[HSE06 hybrid DFT] Mg3PdAl3Ge2 (space group P-62m): calculated band gap = 0.00 eV
[HSE06 hybrid DFT] (1 0 0)-oriented α-tungsten diphosphide surface, film thickness 11.1 Å: calculated band gap = 0.00 eV; vs measured: bulk WP2 (Cmc21): band gap = 0 eV (a metal, no gap)
[HISS] Au2Ag7Ga2 (space group C2/m), (110) surface, 9.3 Å film: calculated band gap = 0.00 eV
[DFT (PBEsol)] (0 1 0)-oriented ordered AlAs0.4Sb0.6 surface (space group Cm), film thickness 8.4 Å: calculated band gap = 0.77 eV
[HSE06 hybrid DFT] (10-11)-oriented CaIr2O6 surface (space group P-31m), film thickness 6.6 Å: calculated band gap = 1.19 eV
[HISS+SOC] GaSBr (space group Pmn2_1), atomically thin sheet, N = 2 layers: calculated band gap = 3.99 eV
[HSE03] HfZr3Nb, (010) film, about 14 Å thick (on the ordered crystal's own axes): calculated band gap = 0.00 eV
[HSE06 hybrid DFT] (11-20)-oriented NiCu2Al surface (space group R3m), film thickness 7.9 Å: calculated band gap = 0.00 eV
[rev-vdW-DF2] Ga4Al4Te3SeS4 (space group P3m1): calculated band gap = 1.00 eV
[N12-SX] SnSi3Ge4C8 (space group Fmm2): calculated band gap = 2.41 eV
[GAM] Al2CO (space group I-42d): calculated band gap = 2.29 eV
[r2SCAN meta-GGA] In2Sn5 (space group Immm): calculated band gap = 0.00 eV
[HSE06 hybrid DFT] (1 0 0)-oriented FePd2Cu surface (space group I4/mmm), film thickness 5.8 Å: calculated band gap = 0.00 eV
[r2SCAN meta-GGA] (1 0 1)-oriented Zn2GeTe4 surface (space group I-42m), film thickness 10.6 Å: calculated band gap = 1.22 eV
[HSE06 hybrid DFT] VNiPd6 (space group P4/mmm): calculated band gap = 0.00 eV
[DD-r²SCANH] Au2N4TeSe (space group P1): calculated band gap = 1.89 eV
[HSE06 hybrid DFT] CaAgAuSiS4 (space group C2): calculated band gap = 1.68 eV
[DFT (PBEsol)] ordered Al0.5In0.5N (space group P4/mmm): calculated band gap = 1.25 eV; vs measured: Al0.5In0.5N (alloy, wurtzite, P63mc): optical gap = 2.56 eV (film, sputtered on sapphire, degenerate n-type 10^20-10^21 cm-3, Burstein-Moss shifted)
[HSE06 hybrid DFT] (1 1 0)-oriented ordered Hf0.75Zr0.25C surface (space group P4/mmm), film thickness 11.6 Å: calculated band gap = 0.00 eV
[HISS] WSnS2Se2 (space group Cm), atomically thin sheet, thickness 1 layer: calculated band gap = 0.00 eV
[HSE06 hybrid DFT] (0 1 0)-oriented Y5ZrN6 surface (space group C2/m), film thickness 10.2 Å: calculated band gap = 0.00 eV
[r²SCANh] KBa2BiO (space group C2/m): calculated band gap = 0.89 eV
[HSE06 hybrid DFT] MgY2Sc, (110)-cut slab, roughly 7 angstroms thick: calculated band gap = 0.00 eV
[HISS] Au3Sb2, (0001)-cut slab, roughly 8 angstroms thick: calculated band gap = 0.00 eV